{"formula": "Y₄Ba₃O₉", "sg": "R32, rhombohedral", "xc": "HSE", "computed minimum vertical gap between the valence and conduction bands [eV]": 4.79, "measured": "Y4Ba3O9 (R3): band gap 5.59 eV (powder, diffuse reflectance)"}
{"formula": "ordered CsSn₀.₅Si₁.₅As₃", "sg": "C2/c, monoclinic", "xc": "HSE", "computed minimum vertical gap between the valence and conduction bands [eV]": 1.36}
{"formula": "YGaAl2", "sg": "P4/mmm", "xc": "r²SCAN", "bulk modulus [GPa]": 77}
{"formula": "In₂TeSe₄", "sg": "I4/m, tetragonal", "xc": "HSE", "computed E_gap [eV]": 2.05}
{"formula": "TlAgZn2As2Se4S2", "sg": "I222", "xc": "r²SCAN", "density [g/cm³]": 5.38, "E_hull (compound itself excluded from the hull) [meV/atom]": 40, "cohesive energy [eV atom⁻¹]": 2.91}
{"formula": "CuNi₃Fe₂", "sg": "Cmmm, orthorhombic", "xc": "r²SCAN", "magnetization M [μB per atom]": 1.34}
{"formula": "anatase HfO₂", "xc": "r²SCAN", "density [g/cm³]": 8.32, "cohesive energy [eV atom⁻¹]": 7.78, "measured": "HfO2 (monoclinic, P21/c): cohesive energy 7.6959 eV per atom (0 K); HfO2 (tetragonal, P42/nmc): density 10 g/cm³"}
{"formula": "AgPtMg₂", "sg": "Fm3̄m, cubic", "xc": "r2SCAN+rVV10", "ΔHf [eV atom⁻¹]": -0.56}
{"formula": "MnZnCu₃S₅", "sg": "R3m, rhombohedral", "case": "(0001) slab", "xc": "r²SCAN", "surface energy γ [J m-2]": 0.52}
{"formula": "VBe₂N₃", "sg": "Cmc2₁, orthorhombic", "xc": "r²SCAN", "ΔHf [eV atom⁻¹]": -1.08}
{"formula": "Ag₃PS₄", "sg": "Pmn2₁, orthorhombic", "case": "gap: own, wavelength: 193, period: 100, width: 30, height: 150", "xc": "r2SCAN+rVV10, with independent particles", "n (film, λ = 193 nm)": 2.24, "extinction coefficient κ of the film at a wavelength of 193 nm": 1.45}
{"formula": "Ga₂GeTe", "sg": "I4̄2d, tetragonal", "case": "carriers: holes", "xc": "HSE06 with spin-orbit coupling where it matters, averaged at 300 K, over all directions", "average effective mass of holes with the HSE06 hybrid functional [m₀]": 0.31}
{"formula": "Be₂Ta₄C₅", "sg": "P3̄m1, trigonal", "xc": "r²SCAN", "density [g/cm³]": 12.12, "E_hull (compound itself excluded from the hull) [meV/atom]": 19, "cohesive energy [eV atom⁻¹]": 7.61, "density of states at the Fermi level [per eV per atom]": 0.20}
{"formula": "W₂CuN₃", "sg": "P3̄m1, trigonal", "xc": "r²SCAN", "magnetization M [μB per atom]": 0.00}
{"formula": "Ra2PbTiO6", "sg": "P4mm", "xc": "r2SCAN, averaged at 300 K, over all directions", "mean hole effective mass mh* [m₀]": 1.78}
{"formula": "Zn₂BaTlKSi₂Te₈", "sg": "P222, orthorhombic", "case": "(010) slab", "xc": "r²SCAN", "surface energy γ [J m-2]": 0.20}
{"formula": "VSbO₅", "sg": "C2/c, monoclinic", "xc": "r2SCAN+rVV10", "atomic volume [A^3/atom]": 14.1}
{"formula": "Zn2SiSe4", "sg": "I-4", "xc": "DD-r2SCANH with spin-orbit coupling", "computed E_gap [eV]": 3.07}
{"formula": "Pd₂MgCa", "sg": "Fm3̄m, cubic", "xc": "r²SCAN", "atomic volume [A^3/atom]": 18.6}
{"formula": "Hf₂GeN₄", "sg": "Fd3̄m, cubic", "xc": "r²SCAN", "lowest mode Grüneisen parameter among Γ-point phonons above 50 cm⁻¹": 0.57, "mode Grüneisen parameter of the highest-frequency zone-center phonon": 1.77, "dω/dP of the highest-frequency Γ-point mode [cm⁻¹ per GPa]": 5.94, "highest Γ-point phonon frequency without LO–TO splitting [cm⁻¹]": 756, "pressure derivative of the highest Raman-active phonon frequency [cm⁻¹ per GPa]": 5.94, "bulk modulus under hydrostatic pressure [GPa]": 226}
{"formula": "TaB₂", "sg": "R3̄m, rhombohedral", "xc": "r2SCAN with the coupling to phonons", "γ (r2SCAN) [mJ/(mol K²)]": 2.47}
{"formula": "Ti₄GeN₃", "sg": "P6₃/mmc, hexagonal", "xc": "r2SCAN+rVV10", "density [g/cm³]": 5.76, "E_hull (compound itself excluded from the hull) [meV/atom]": 9, "cohesive energy [eV atom⁻¹]": 6.45, "density of states at the Fermi level [per eV per atom]": 0.44}
{"formula": "Cu₂Te", "sg": "P6₃/mmc, hexagonal", "xc": "r²SCAN", "atomic volume [A^3/atom]": 17.6}
{"formula": "Ta₄Cu₂O₁₁", "sg": "C2/c, monoclinic", "case": "temperature: 300", "xc": "Boltzmann equation in r2SCAN+U", "average lattice thermal conductivity at 300 K (r2SCAN+U) [W m⁻¹ K⁻¹]": 2.16, "lowest directional κL at 300 K (r2SCAN+U, phonon BTE) [W m⁻¹ K⁻¹]": 1.68, "lattice thermal conductivity anisotropy κ_max/κ_min at 300 K (r2SCAN+U, BTE)": 1.77, "mode-averaged phonon linewidth normalized by frequency at 300 K in r2SCAN with a Hubbard U correction [%]": 3.8, "proportion of κ_lat due to intermode phonon tunnelling at 300 K (Boltzmann transport, r²SCAN+U) [%]": 30.74}
{"formula": "VRhO₄", "sg": "Cmcm, orthorhombic", "xc": "Meep, on r2SCAN with the gap of HSE06", "polarization extinction ratio (PER) of the wire grid at 193 nm [dB]": 33.8, "wire grid polarizer transmission (193 nm) [%]": 22}
{"formula": "CuPdO2", "sg": "P42/mmc", "case": "temperature: 300", "xc": "Boltzmann equation in PET-MAD, on a structure that the potential relaxed and DFT didn't", "directionally averaged lattice contribution to the thermal conductivity at 300 K (MLFF + BTE) [W m⁻¹ K⁻¹]": 31.10, "largest eigenvalue of the κl tensor at 300 K (MLIP + BTE) [W m⁻¹ K⁻¹]": 33.86, "lattice contribution to the thermal conductivity at 300 K, minimized over direction (Boltzmann equation, ML interatomic potential) [W m⁻¹ K⁻¹]": 29.71, "lattice thermal conductivity anisotropy ratio κ_max/κ_min at 300 K (BTE, machine-learned potential)": 1.14, "MLIP-BTE average κ_lat at 300 K with no isotope scattering [W m⁻¹ K⁻¹]": 32.20, "average phonon linewidth-to-frequency ratio at 300 K from the Boltzmann transport equation with a machine-learned interatomic potential [%]": 1.05}
{"formula": "In₆Pt₂Ni", "sg": "I4/mmm, tetragonal", "xc": "r²SCAN", "bulk modulus [GPa]": 102}
{"formula": "SnIn₂MgP₄", "sg": "I4̄2m, tetragonal", "case": "temperature: 300, mass of: Mg, mass: 112.4", "xc": "Boltzmann equation in r2SCAN+rVV10, with Mg's mass set to 112.4", "directionally averaged κL at 300 K from the r2SCAN phonon BTE with one element's mass altered [W m⁻¹ K⁻¹]": 30.28, "largest principal value of the r2SCAN BTE lattice thermal conductivity tensor at 300 K with the mass of one element artificially altered [W m⁻¹ K⁻¹]": 30.58, "lattice thermal conductivity along the least conductive direction at 300 K (BTE, r2SCAN, one element's atomic mass modified) [W m⁻¹ K⁻¹]": 30.13, "κ_lat anisotropy ratio (max/min) at 300 K from the r2SCAN phonon BTE with mass substitution on a single element": 1.01, "isotopically pure average lattice thermal conductivity at 300 K (r2SCAN, BTE, one element's mass changed) [W m⁻¹ K⁻¹]": 32.52, "mean fractional linewidth ⟨Γ/ω⟩ at T = 300 K from the phonon BTE (r2SCAN, one element assigned a different mass) [%]": 0.33}
{"formula": "OsW", "sg": "Pmma, orthorhombic", "xc": "r²SCAN", "density [g/cm³]": 20.73, "E_hull (compound itself excluded from the hull) [meV/atom]": 154, "cohesive energy [eV atom⁻¹]": 7.92, "density of states at the Fermi level [per eV per atom]": 0.97}
{"formula": "Cu₂Li₅Si₂", "sg": "P3̄m1, trigonal", "xc": "r²SCAN", "ΔHf [eV atom⁻¹]": -0.28}
{"formula": "La4MgRu", "sg": "F-43m", "xc": "r²SCAN", "density [g/cm³]": 6.16, "E_hull (compound itself excluded from the hull) [meV/atom]": -6, "cohesive energy [eV atom⁻¹]": 4.19, "density of states at the Fermi level [per eV per atom]": 0.93}
{"formula": "W₂V₂BiSmO₁₂", "sg": "P2₁, monoclinic", "xc": "r2SCAN+U", "remark": "4f moments left out", "maximum local moment m_max [Bohr magnetons]": 1.49, "saturation magnetization [T]": 0.21, "energy by which FM order is favored over the best competing order [meV per magnetic atom]": 2}